r2SCAN gives Cu1 N9 W6 (space group P-62m) a calculated band-gap energy of 0.00 eV.
In experiments on Ga0.5Al1.5O3 (alloy, R-3c), the band gap is 7.88 eV (film, XPS energy-loss onset). HSE06 predicts that ordered Ga0.5Al1.5O3 (space group R-3) has a calculated band-gap energy of 6.94 eV.
When MoN (phase not stated) is measured, the band gap is 0 eV (a metal, no gap). r2SCAN predicts that NiAs-type MoN (space group P63/mmc) has a calculated band-gap energy of 0.00 eV.
HSE06 gives LiGdHg4Cd6Te6Se6 (space group P1) a calculated band-gap energy of 0.88 eV.
HSE06 gives Ag1 O6 Ta1 Te1 (space group P312) a calculated band-gap energy of 2.49 eV.
HSE06 gives K2 O3 Sn2 (space group Pnma) a calculated band-gap energy of 3.42 eV.
As measured, InSb (cubic, F-43m) has a band gap of 0.18 eV (300 K). HSE06 predicts that wurtzite indium antimonide (space group P6_3mc) has a calculated band-gap energy of 0.37 eV.
HSE06 gives Na2CuSbS4 (space group I-4) a calculated band-gap energy of 1.88 eV.
r2SCAN+rVV10 gives HgB4As4S (space group I-4) a calculated band-gap energy of 1.39 eV.
r2SCAN+rVV10 gives Cd1 P1 Se2 Sm1 Sr1 (space group Pnma) (spin polarisation off) (remark: 4f levels left out) a calculated band-gap energy of 1.10 eV.
HSE06 gives Ac2MgGeO6 (space group C2/m) a calculated band-gap energy of 5.65 eV.
HSE06 predicts that Be3TaN3 (space group P-6m2) has a calculated band-gap energy of 2.06 eV.